DFT results

ordered ZnSn0.5Si0.25Ge0.25O3 in R3, No. 146, at 2.5 GPa by DFT-PBE -> electron effective mass m* 0.21 mₑ
PtGe2Se3 in Immm, No. 71 by SevenNet-l3i5 (machine-learned potential) -> ΔEf -0.12 eV per atom
As2S3 in P-1, -2.25% uniaxial strain along [100] by MACE-MPA-0+D3(BJ) (machine-learned potential) (remark: doubtful: a label or description may not fit the structure that was computed) -> atomic volume 23.9 A^3/atom [experiment: unstrained As2S3 (P-1): volume 24.42 Å³/atom (diffraction)]
KF in Fm-3m by PBE+D3(BJ) -> atomic volume 19.1 A^3/atom [experiment: volume 19.11 Å³/atom (diffraction)]
Sn4Pt in Ccce, No. 68 by DFT-PBEsol -> a-axis lattice constant 6.421 angstrom, lattice constant b 11.41 angstrom, lattice constant c 6.379 angstrom, ρ 9.524 g/cm3, avg. NN distance rNN 2.787 angstrom [experiment: a = 6.426, b = 11.381, c = 6.397 Å (diffraction, on the paper's own axes)]
SnCdCu2O4 in I4mm, No. 107, at 10 GPa by rev-vdW-DF2 -> atomic volume 11.4 A^3/atom
ordered Ga0.5Al0.5As in P3m1, No. 156, -1.6% (0001) biaxial strain by GFN1-xTB (tight binding) -> lowest zone-center optical phonon frequency (negative if imaginary) 41.48 cm-1
Pt4NiCo2Ir in P4/mmm, No. 123 by PET-OMat-S (machine-learned potential) (remark: without LO-TO splitting) -> highest Γ-point phonon frequency 186 cm-1
NbAlO4 in P21, No. 4 by PBEsol+U (remark: doubtful) -> harmonic mean of the directional hole effective masses 2.464 mₑ
ScYSi2O7 in C2, No. 5 by DFT-PBEsol -> a-axis lattice constant 6.680 angstrom, lattice constant b 8.656 angstrom, lattice constant c 4.683 angstrom, ρ 3.781 g/cm3, avg. NN distance rNN 1.726 angstrom, β (conventional cell) 101.6 °
RuAl2 in Fm-3m, No. 225 by DFT-PBEsol -> K0 135 GPa
FeEu2B4 in Ibam, No. 72 by PBE+U -> a-axis lattice constant 8.124 angstrom, lattice constant b 11.37 angstrom, lattice constant c 5.444 angstrom
ordered Cd0.8Zn0.2S in Imm2, No. 44 by DFT-PBE -> ρ 4.533 g/cm3, avg. NN distance rNN 2.483 angstrom, a-axis lattice constant 4.108 angstrom, lattice constant b 20.64 angstrom, lattice constant c 5.836 angstrom, avg. NN distance at the S site (4 neighbors) 2.526 angstrom
NbPO5 in P4/nmm by DFT-PBEsol (remark: doubtful) -> harmonic mean of the directional hole effective masses 1.975 mₑ
cubic perovskite PbBaO3 by PBE+U (remark: doubtful) -> average DOS within approximately ±0.2 eV of the Fermi level 0.157 states/eV per atom
TaLuO4 in Cmmm, No. 65 by DFT (LDA) -> calculated Eg (direct) 2.611 eV
CuInO in P4322, No. 95, at 6 GPa by DFT-PBEsol (remark: doubtful: it relaxed to a cell whose proportions differ from the given one's by over 8%) -> calculated bandgap energy 0.00 eV
Sb2S3 in R-3m, +1.5% biaxial strain in the (0001) plane by r2SCAN+D4 -> atomic volume 24.8 A^3/atom [experiment: unstrained Sb2S3 (Pnma): volume 24.30 Å³/atom (diffraction)]
W2Mo2S5Se3 in P3m1, +1.2% biaxial strain in the (0001) plane by r2SCAN+D3(BJ) -> lowest zone-center optical phonon frequency (negative if imaginary) 17.71 cm-1
ordered Ca0.5Sr0.5TiO3 in P4mm, No. 99 by DFT-PBE -> a-axis lattice constant 3.893 angstrom, lattice constant c 8.040 angstrom, ρ 4.354 g/cm3, avg. NN distance rNN 2.031 angstrom, d_min(Sr–first shell) 2.637 angstrom, maximum distance from Sr to its first-shell neighbors 3.031 angstrom
CdPbS2 in R-3m, No. 166, cell parameters taken from PbCdSe2 by DFT-PBEsol -> lowest zone-center optical phonon frequency (negative if imaginary) -50.63 cm-1
Mn3Mg2O8 in C2/m, No. 12 by DFT-PBEsol -> calculated bandgap energy 0.75 eV
RhMg in Pm-3m, No. 221, cell parameters taken from MgAg by DFT-PBE (remark: doubtful) -> average DOS within approximately ±0.2 eV of the Fermi level 0.819 states/eV per atom
PbGeBr4 in C2/m, No. 12 by WC (remark: doubtful) -> calculated Eg (direct) 2.284 eV